Computed values

tetragonal YGa₄N₅ (I4/m) (at the lattice parameters of ScGa₄N₅) was studied in DFT (PBEsol) (remark: doubtful), where its mean electronic dielectric constant ε_∞ equals 8.521 and its directionally averaged long-wavelength refractive index equals 2.919.
Within vdW-DF, orthorhombic Si₂CGe (Pmm2) is found to have a DOS within ~0.2 eV of E_F of 0.071 states/eV per atom.
Mg3Y3AuSi2 (P-62m) was studied in rSCAN, where its DOS within ~0.2 eV of E_F equals 0.245 states/eV per atom.
Within Stillinger-Weber (force field), CdTe (P42/mnm) is found to have a volume of 36.8 Å³/atom. Experimentally, CdTe (F-43m) has a volume of 34.01 Å³/atom (diffraction).
Within HSE03+SOC, cubic AgPtAs (F-43m) is found to have a DOS within ~0.2 eV of E_F of 0.419 states/eV per atom and an average Fermi velocity of 8.083 10⁵ m/s.
Within LDA (VWN), orthorhombic V₅Ru (Cmmm) is found to have a DOS within ~0.2 eV of E_F of 0.988 states/eV per atom.
Within DFT-LDA, orthorhombic BaAl₂S₄ (Ama2) (remark: doubtful: it includes the strain energy of another functional's geometry) is found to have an enthalpy of formation of -1.52 eV atom⁻¹.
Within r2SCAN meta-GGA, NaLi2N9 (C2/m) (remark: doubtful: two programs disagree under PBEsol) is found to have an enthalpy of formation of -0.14 eV atom⁻¹.
Within r2SCAN meta-GGA, cubic Pt₇Mg (Fm-3m) (remark: without LO-TO splitting) is found to have a highest phonon wavenumber at q = 0 (without LO–TO splitting) of 270 cm^-1.
Within DFT (PBEsol), trigonal Zr₄TiNbN₆ (P3m1) is found to have a bulk modulus K of 282 GPa.
triclinic Ag₄Pb₂S₂Te₃Se (P1) (at the lattice parameters of Ag₄Sn₂S₂Te₃Se) was studied in DFT (PBEsol), where its lowest zone-center optical phonon frequency (negative if imaginary) equals 27.30 cm^-1.
Within PET-MAD-S 1.6+D3(BJ) (machine-learned potential), tetragonal In₃Ga₂Al₂As₇ (I-4m2) is found to have a lowest zone-center optical phonon frequency (negative if imaginary) of 40.37 cm^-1, a lattice thermal conductivity (κ_xx + κ_yy + κ_zz)/3 at 300 K of 15.70 W/(m·K), an in-plane (⊥ c) lattice thermal conductivity at 300 K of 19.07 W/(m·K) and a lattice thermal conductivity (κ_xx + κ_yy + κ_zz)/3 at 300 K with one isotope per element of 15.78 W/(m·K).